We ran r2SCAN+rVV10 on Ba3O2Te (Pmmn) and found that its cell volume per atom is 28.1 Å3/atom. We ran r2SCAN+rVV10 on Cs2RbBiTe3 (Pnma) and found that its cell volume per atom is 49.8 Å3/atom. When BeZn8As6 (P21) is calculated with r2SCANh, the cell volume per atom is 18.7 Å3/atom. We ran DFT (r2SCAN) on NiCu3Ga4Al4 (R-3m) and found that its cell volume per atom is 15.4 Å3/atom. We ran DFT (r2SCAN) on PaO2Br (Cmcm) and found that its cell volume per atom is 22.1 Å3/atom. We ran DFT (r2SCAN) on chromium diboride (CrB2) (R-3m) and found that its cell volume per atom is 7.8 Å3/atom. As measured, CrB2 (P6/mmm) has a volume of 7.82 Å³/atom (diffraction). When molybdenum mononitride (MoN) (P-6m2) is calculated with DFT (r2SCAN), the cell volume per atom is 10.0 Å3/atom. In the lab, MoN (P63mc) shows a volume of 10.01 Å³/atom (diffraction). We ran DFT (r2SCAN) on HgBe4TeSe3 (P3m1) and found that its cell volume per atom is 20.3 Å3/atom. We ran r2SCAN+rVV10 on Zr2S3 (R-3) and found that its cell volume per atom is 20.8 Å3/atom. When Li16Cu5Al11 (I-43m) is calculated with DFT (r2SCAN), the cell volume per atom is 14.4 Å3/atom. When YNiBeB (Cmcm) is calculated with DFT (r2SCAN), the cell volume per atom is 12.9 Å3/atom. We ran DFT (r2SCAN) on BaSr4O5 (C2/m) and found that its cell volume per atom is 18.0 Å3/atom. When CaLaCoPtO6 (Pc) is calculated with DFT (r2SCAN), the cell volume per atom is 11.5 Å3/atom. We ran DFT (r2SCAN) on Sc6HfTa2C6N3 (P-3m1) and found that its cell volume per atom is 11.8 Å3/atom. When niobium(V) oxynitride (NbON) (Pca21) is calculated with DFT (r2SCAN), the cell volume per atom is 10.5 Å3/atom. Measurements on NbON (P21/c) find a volume of 10.65 Å³/atom (diffraction). When β-zirconium(II) iodide is calculated with DFT (r2SCAN), the cell volume per atom is 34.0 Å3/atom. Measurements on ZrI2 (Pmn21) find a volume of 31.73 Å³/atom (diffraction).